Simulation summary

NbW3C4 (#35) by PET-MAD-S 1.6 (machine-learned potential) -> average volume per atom 10.8 A^3/atom
La3PbO2 (Fmmm) by SevenNet-0 (machine-learned potential) -> average volume per atom 23.5 A^3/atom
Rb2LiIrBr6 (P-3m1), -1.2% biaxial strain in the (11-20) plane by r2SCAN+SOC -> average volume per atom 30.0 A^3/atom
Sc2SbAs (R-3m) by r2SCAN-L -> average volume per atom 22.8 A^3/atom
AlGa5N6 (#21) by r²SCAN -> average volume per atom 11.2 A^3/atom
As2Se3 (#164), +2.4% (0001) biaxial strain by optB86b-vdW -> average volume per atom 24.2 A^3/atom; vs experimental value: unstrained As2Se3 (P21/c): volume 25.93 Å³/atom (diffraction)
Cu3Au-type Ir3Ti, +2% (001) biaxial strain by r²SCAN -> average volume per atom 14.6 A^3/atom; vs experimental value: unstrained Ir3Ti (Pm-3m): volume 14.36 Å³/atom (diffraction)
ordered AlP0.25As0.25Sb0.5 (#38) by r²SCAN -> average volume per atom 25.4 A^3/atom
Zn2Si (#164) by rSCAN -> average volume per atom 14.4 A^3/atom
ordered Ba2Si0.75Ge0.25O4 (#6) by HSE06 -> average volume per atom 16.3 A^3/atom
Bi2BaO4 (#12) by PET-OMAD-S+D3(BJ) (machine-learned potential) -> average volume per atom 17.5 A^3/atom
BeMgGe2As3P (#1) by r²SCAN -> average volume per atom 21.5 A^3/atom
InPt2Y (#225) by SevenNet-0 (machine-learned potential) -> average volume per atom 19.8 A^3/atom
YZn3 (#221) by SCAN -> average volume per atom 18.7 A^3/atom; vs experimental value: YZn3 (Pnma): volume 18.62 Å³/atom (diffraction)
PbAgKF6 (#149) by SevenNet-0 (machine-learned potential) -> average volume per atom 19.5 A^3/atom
Nb3IrRu2 (P4/mmm) by PBEsol -> average volume per atom 15.6 A^3/atom
NaAgC2 (P4/mmm) by r²SCAN -> average volume per atom 18.4 A^3/atom
ordered Sn0.5Ge0.5Se0.75Te0.25 (#6) by r2SCAN+rVV10 -> average volume per atom 27.0 A^3/atom
CuSc3P2Te2 (P-4m2) by PET-OMat-S+D3(BJ) (machine-learned potential) (remark: doubtful: it relaxed to a cell whose proportions differ from the given one's by over 8%) -> average volume per atom 24.3 A^3/atom
zinc-blende AlP (F-43m), -1.6% biaxial strain in the (111) plane by SevenNet-l3i5 (machine-learned potential) -> average volume per atom 20.3 A^3/atom
chalcopyrite CuBS2 by r²SCAN -> average volume per atom 14.0 A^3/atom
ZrMnAu2Se4 (#42) by HSE06 -> average volume per atom 26.7 A^3/atom
ordered Cd0.2Zn0.8S0.6Se0.4 (#160) by PET-OMAD-S (machine-learned potential) -> average volume per atom 21.5 A^3/atom
ordered Mg0.25Zn0.25Cd0.5Te (#8), -3% (010) biaxial strain by PBEsol -> average volume per atom 31.3 A^3/atom
W2MoN6 (#21) by r2SCAN+D3(BJ) -> average volume per atom 20.5 A^3/atom
ordered Sc0.5In0.5N (#10) by LDA -> average volume per atom 11.5 A^3/atom
ordered Mg0.5Cd0.5S0.5Te0.5 (#25) by PBEsol -> average volume per atom 28.3 A^3/atom
CdI2-type HfSe2, -1.6% uniaxial strain parallel to [1-100] by rev-vdW-DF2 -> average volume per atom 24.7 A^3/atom
ZnSe by GAM -> average volume per atom 24.8 A^3/atom; vs experimental value: volume 22.76 Å³/atom (diffraction)
ordered Mg0.25Cd0.75Te (#25) by HISS -> average volume per atom 34.4 A^3/atom
Al2InMn (#139) by r²SCAN -> average volume per atom 17.1 A^3/atom
Cs2FCl (#166) by PBEsol+D3 -> average volume per atom 32.5 A^3/atom